DFT results

TeSeO4 [Pmc21] by HSE06+D3 → volume 15.1 Å³ per atom [measured: TeSeO4 (P1): volume 15.14 Å³/atom (diffraction)]
TiSnSe2Te2 [P2/m] by rVV10 → volume 28.1 Å³ per atom
orthorhombic Cu2HgSnTe4 [Fmm2] by OFR2 → volume 29.6 Å³ per atom
orthorhombic Hf3ZrTi2Ag6 [Cmm2] by DFT-PBEsol → volume 18.1 Å³ per atom
tetragonal Ni4Ag3 [I4/mmm] by EAM (force field) → volume 14.0 Å³ per atom
tetragonal Mg3La4Ge [P4/mmm] by DFT (r2SCAN) → volume 30.2 Å³ per atom
orthorhombic Cd4ZnS4Se [Imm2] by DFT (r2SCAN) → volume 24.8 Å³ per atom
rhombohedral KAg3ZrSe3S [R3m] by MACE-MPA-0+D3(BJ) (machine-learned potential) → volume 27.4 Å³ per atom
orthorhombic TaWAs2 [Pmn21] by DFT (r2SCAN) → volume 17.1 Å³ per atom
trigonal Sn3SSe5 [P31m] by vdW-DF3-opt1 → volume 25.2 Å³ per atom
tetragonal BaYTe2H [P4/mmm] by hybrid DFT (HSE06) → volume 31.1 Å³ per atom
monoclinic In2MnHf2S6 [C2/m] by DFT-PBEsol → volume 22.6 Å³ per atom
orthorhombic ZrTi5Ge3 [Amm2] by DFT (r2SCAN) → volume 17.1 Å³ per atom
monoclinic Ag2MnCr2S6 [C2/m] by hybrid DFT (HSE06) → volume 20.9 Å³ per atom
TiNi2Ga [P4/mmm] by PET-OMat-S (machine-learned potential) → volume 13.0 Å³ per atom [measured: TiNi2Ga (Fm-3m): volume 12.71 Å³/atom (diffraction)]
tetragonal TaRh4 [I4/mmm] by HISS → volume 14.2 Å³ per atom
La2Zn6SiGe [Amm2] by DFT (r2SCAN) → volume 19.0 Å³ per atom
monoclinic GaAl4BP6 [Cm] by GFN1-xTB (tight binding) → volume 19.9 Å³ per atom
MnBiS2 [C2/m] by HISS (remark: doubtful) → volume 22.6 Å³ per atom
orthorhombic Rb3NbSe3Te [Cmc21] by DFT-PBEsol → volume 36.5 Å³ per atom
rhombohedral Sc4S [R-3m] by DFT-PBEsol → volume 21.9 Å³ per atom
monoclinic Zn6S2SeTe3 [Cm] by DFT (r2SCAN) → volume 24.4 Å³ per atom
monoclinic NbV3O10 [Pm] by r2SCAN+D3(BJ) → volume 11.5 Å³ per atom
orthorhombic InAu3Sn [Pmmn] by DFT-PBEsol → volume 20.6 Å³ per atom
tetragonal Bi2OS2 [P4/nmm] by rev-vdW-DF2 → volume 22.0 Å³ per atom
tetragonal CsRbK2Sr4Bi4 [I4mm] by DFT (r2SCAN) → volume 47.8 Å³ per atom
Rb2InBiBr6 [R3] by hybrid DFT (HSE06) → volume 41.4 Å³ per atom
hexagonal In2PAs [P-6m2] by PET-MAD-S 1.6 (machine-learned potential) → volume 22.2 Å³ per atom
Mn2AlB2 MAB phase by SevenNet-l3i5 (machine-learned potential) → volume 9.1 Å³ per atom [measured: volume 9.35 Å³/atom (diffraction)]
Y2ZrZn3 [P-3m1] by PET-OMAD-S (machine-learned potential) → volume 20.3 Å³ per atom
tetragonal NaAlSe2 [I-42d] by DFT-PBEsol → volume 25.8 Å³ per atom [measured: NaAlSe2 (C2/c): volume 24.88 Å³/atom (diffraction)]
trigonal BaSrIr2O6 [P3m1] by MACE-MPA-0 (machine-learned potential) → volume 14.7 Å³ per atom